When BaO8SeV2 [Pnma, no. 62] is calculated with RPBE (remark: it relaxed far from the starting structure), the average volume per atom is 17.9 Å3/atom. When BaO8SeV2 (Pnma) is measured, the volume is 14.02 Å³/atom (296 K, diffraction).
When thallium lead triiodide [Cmcm, no. 63] is calculated with optB88-vdW, the a-axis lattice constant is 4.650 angstrom, the unit-cell edge length b is 15.028 angstrom and the lattice parameter c is 11.928 angstrom. In experiments on TlPbI3 (Cmcm), a = 4.625, b = 14.885, c = 11.857 Å (diffraction, on the paper's own axes).
When Heusler AlHfPd2 [Fm-3m, no. 225] is calculated with LAK, the a-axis lattice constant is 6.466 angstrom. In experiments on AlHfPd2 (Fm-3m), a = 6.376 Å (polycrystal, powder XRD).
When Be3Al2Si6O18 beryl is calculated with optB86b-vdW, the average volume per atom is 11.9 Å3/atom. Experimentally, it has a volume of 11.64 Å³/atom (diffraction).
When orthorhombic dicalcium germanide is calculated with vdW-DF-cx, the a-axis lattice constant is 7.508 angstrom, the unit-cell edge length b is 4.813 angstrom and the lattice parameter c is 8.952 angstrom. In experiments on it, a = 7.734, b = 4.834, c = 9.069 Å (diffraction, on the paper's own axes).
When aluminium triiodide [P2_1/c, no. 14] is calculated with vdW-DF3-opt2, the average volume per atom is 39.8 Å3/atom. In the lab, it shows a volume of 41.17 Å³/atom (diffraction).
When Pd3Si [Pnma] is calculated with PBEsol, the a-axis lattice constant is 5.714 angstrom, the unit-cell edge length b is 7.542 angstrom and the lattice parameter c is 5.270 angstrom. In experiments on it, a = 5.735, b = 7.555, c = 5.26 Å (diffraction, on the paper's own axes).
When potassium tetrasilicate [P6_3/m, no. 176] is calculated with r2SCAN+rVV10, the a-axis lattice constant is 6.582 angstrom and the lattice parameter c is 9.516 angstrom. In experiments on it, a = 6.612, c = 9.51 Å (diffraction).
We ran r2SCAN0 on manganous bromide [P-3m1, no. 164] and found that its calculated band gap is 6.02 eV. In the lab, MnBr2 (P-3m1) shows a band gap of 4.4 eV (film, 1 layer, 1.7 K, scanning tunnelling spectroscopy).
We ran revPBE+D3 on LiCrGe2O6 [P21/c] (remark: in its own antiferromagnetic order) and found that its net magnetic moment μ is 0.00 μ_B/atom.
When half-Heusler titanium cobalt antimonide [F-43m, no. 216] is calculated with BLYP, the E_form is -0.58 eV per atom.
We ran r2SCAN0 on α-lanthanum metal and found that its a-axis lattice constant is 3.846 angstrom and its lattice parameter c is 12.338 angstrom. Experimentally, it has a = 3.77 Å (hex, 298 K).
When hexagonal Laves phase CaMg2 is calculated with rVV10, the average volume per atom is 27.6 Å3/atom. Measurements on it find a volume of 28.74 Å³/atom (293 K, diffraction).
When cubic perovskite europium(II) titanate is calculated with r2SCAN0, the average volume per atom is 11.7 Å3/atom. Measurements on it find a volume of 11.91 Å³/atom (diffraction).
We ran PBE+U on magnetoplumbite-type SrM and found that its a-axis lattice constant is 5.957 angstrom and its lattice parameter c is 23.311 angstrom. Experimentally, it has a = 5.86, c = 23 Å (magnetoplumbite).
When iridarsenite (IrAs2) [P21/c] is calculated with rVV10, the E_form is -0.40 eV per atom.
When tetragonal potassium azide is calculated with HSE06, the calculated smallest direct band-gap energy Eg,dir is 5.52 eV.
When gadolinium monosilicide [Pnma, no. 62] is calculated with r2SCANh, the average volume per atom is 22.3 Å3/atom. Measurements on it find a volume of 22.12 Å³/atom (diffraction).
We ran HISS on B6Na3O13V [P2_12_12_1, no. 19] (single point on the r2SCAN geometry) and found that its calculated smallest direct band-gap energy Eg,dir is 5.94 eV.
When modified-fluorite ruthenia is calculated with LAK, the calculated band gap is 0.00 eV. Experimentally, RuO2 (P42/mnm) has a band gap of 0 eV (a metal, no gap).
When defect chalcopyrite zinc gallium sulfide is calculated with r2SCAN-L, the E_form is -0.85 eV per atom.
When half-Heusler BiErPd is calculated with MS2, the average volume per atom is 23.8 Å3/atom.
We ran OFR2 on orthorhombic dinickel silicide and found that its C33 is 360 GPa, its C44 is 59.2 GPa and its C66 is 72.8 GPa.
When beta-pyrochlore KO6Os2 is calculated with rev-vdW-DF2, the longitudinal wave velocity vl is 6.05 km/s, the shear wave velocity is 3.51 km/s and the Debye temperature is 475 K. In experiments on KO6Os2 (Fd-3m), the Debye temperature is 280 K (β-pyrochlore).
When AuCdCsS2 [Cmme, no. 67] is calculated with r2SCANh, the average volume per atom is 28.8 Å3/atom. In experiments on it, the volume is 27.93 Å³/atom (diffraction).
We ran r2SCAN on cubic Laves phase Fe2Gd and found that its E_coh is 4.44 eV per atom.
When cadmium iron oxide spinel ferrite is calculated with BEEF-vdW, the E_form is -1.20 eV per atom. Measurements on it find a formation enthalpy of -1069.8 kJ/mol.
We ran rev-vdW-DF2 on Ba3Se9Ta2 [P2_1/c, no. 14] and found that its a-axis lattice constant is 7.332 angstrom, its unit-cell edge length b is 12.376 angstrom, its lattice parameter c is 17.573 angstrom and its crystallographic angle β is 97.33 deg. In the lab, Ba3Se9Ta2 (P21/c) shows a = 7.358, b = 12.374, c = 17.593 Å (monoclinic Ba3TM2Se9 type, 273 K, single-crystal XRD, on the paper's own axes).
We ran revPBE+D3 on scheelite lithium gadolinium tetrafluoride and found that its Gd spin moment is 6.83 Bohr magnetons.
We ran revPBE+D3 on rock-salt EuSe [Fm-3m] (remark: without LO-TO splitting) and found that its highest optical phonon frequency at Γ is 151 cm-1. As measured, it has a zone-centre TO phonon of 127.8 cm⁻¹ (cubic, 300 K, IR measurement).
We ran r2SCANh on rocksalt rubidium fluoride and found that its C33 is 66.0 GPa, its C44 is 9.3 GPa and its C66 is 9.3 GPa. Measurements on it find a C44 of 9.25 GPa (rocksalt).
When Cs2CdSn3Se8 [P212121] is calculated with BEEF-vdW, the a-axis lattice constant is 8.201 angstrom, the unit-cell edge length b is 13.654 angstrom and the lattice parameter c is 19.083 angstrom. As measured, it has a = 7.934, b = 12.734, c = 18.539 Å (293 K, diffraction, on the paper's own axes).